{"formula": "MnCoB2", "sg": "Pmn21", "xc": "PET-OMat-S (machine-learned potential)", "shear modulus (Hill average) [GPa]": 149.2, "Young's modulus (Hill average) [GPa]": 379.1}
{"formula": "MgS", "sg": "P63mc", "case": "at 1.5 GPa", "xc": "PBEsol", "change in volume [%]": -2.415}
{"formula": "VAu4 intermetallic", "sg": "I4/m", "case": "+1.2% equibiaxial strain in (110)", "xc": "LDA", "net magnetic moment [μB per atom]": 0.4, "experiment": "unstrained VAu4 (I4/m): saturation moment per atom 0.2 μB (approximate, one of several experimental values)"}
{"formula": "lead magnesium sulfide (PbMg3S4)", "sg": "R3m", "xc": "PET-MAD-S 1.6+D3(BJ) (machine-learned potential)", "volume [Å³ per atom]": 25}
{"formula": "hafnium vanadium selenide (HfVSe4)", "sg": "Cmmm", "case": "+1% uniaxial deformation along [100]", "xc": "PBEsol", "net magnetic moment [μB per atom]": 0.2}
{"formula": "scandium indium oxide (ScInO3)", "sg": "R3c", "xc": "r2SCAN+rVV10", "remark": "doubtful: it includes the strain energy of another functional's geometry", "formation energy [eV per atom]": -2.9}
{"formula": "InGaAl4N6", "sg": "P3m1", "xc": "HSE06@PBE", "calculated band gap [eV]": 2.6}
{"formula": "alpha-Si3N4", "sg": "P31c", "case": "-3% equibiaxial strain in (0001)", "xc": "GFN1-xTB (tight binding)", "remark": "doubtful", "hole mass (harmonic mean over directions) [m_e]": 2.598}
{"formula": "B1 InN", "xc": "CHGNet 0.3.0 (machine-learned potential)", "longitudinal speed of sound in a polycrystal [km/s]": 4.230, "transverse speed of sound in a polycrystal [km/s]": 2.063, "elastic Debye temperature [K]": 291.9, "experiment": "InN (P63mc): Debye temperature 674 K (300 K)"}
{"formula": "B3NP2", "sg": "P3m1", "xc": "PBE", "hole mass (harmonic mean over directions) [m_e]": 0.358}
{"formula": "vanadium carbide (VC)", "sg": "P-6m2", "xc": "PBE", "volume [Å³ per atom]": 9, "experiment": "VC (Fm-3m): volume 9.14 Å³/atom (diffraction)"}
{"formula": "ZrSi5Ge6", "sg": "P3m1", "xc": "PET-MAD-S 1.6 (machine-learned potential)", "remark": "without LO-TO splitting", "highest zone-center phonon frequency [cm⁻¹]": 403}
{"formula": "CuSnO2", "case": "sheet", "xc": "PBE", "formation energy [eV per atom]": -0.7}
{"formula": "cubic GeTe", "xc": "rVV10", "volume [Å³ per atom]": 29, "experiment": "volume 26.81 Å³/atom (diffraction)"}
{"formula": "SrBi intermetallic", "sg": "Cmcm", "case": "under 3 GPa pressure", "xc": "PBEsol", "density of states within about 0.2 eV of the Fermi level [states/eV per atom]": 0.663, "mean Fermi velocity [10⁵ m/s]": 4.488}
{"formula": "stishovite (SiO2)", "sg": "P42/mnm", "case": "uniaxial [100] strain of +3%, laterally clamped", "xc": "non-SCC DFTB (tight binding)", "energy relative to the unstrained cell [meV/atom]": 11.57, "uniaxial stress, positive in tension [GPa]": 16.33}
{"formula": "1T-TaS2", "sg": "P-3m1", "case": "under 4 GPa pressure", "xc": "LDA", "volume [Å³ per atom]": 17, "experiment": "TaS2 (Fmm2) at ambient pressure: volume 35.06 Å³/atom (diffraction)"}
{"formula": "titanium chromium aluminum carbide (Ti3Cr3Al2C4)", "sg": "P3m1", "xc": "PET-OMat-S (machine-learned potential)", "lowest optical phonon at the zone centre (negative if imaginary) [cm⁻¹]": 68.87}
{"formula": "Zn4V2O9", "sg": "P-3c1", "xc": "PBE+U", "formation energy [eV per atom]": -2.0}
{"formula": "HgCd2STe2", "sg": "Imm2", "case": "-1.6% uniaxial deformation along [001]", "xc": "PBEsol", "energy relative to the unstrained cell [meV/atom]": 0.625, "uniaxial stress, positive in tension [GPa]": -0.360}
{"formula": "ordered Sn0.5Si0.5O2", "sg": "Cmmm", "xc": "LDA", "bulk modulus [GPa]": 248}
{"formula": "yttrium aluminum gallium nitride (YAlGa2N4)", "sg": "I-4", "case": "-1.6% uniaxial deformation along [001]", "xc": "optB88-vdW", "hole mass (harmonic mean over directions) [m_e]": 1.701}
{"formula": "ordered GaSb0.25As0.75", "sg": "P-43m", "xc": "GFN1-xTB (tight binding)", "volume [Å³ per atom]": 25}
{"formula": "CdSMoO6", "case": "isolated sheet", "xc": "r2SCAN", "ionization potential [eV]": 9.1}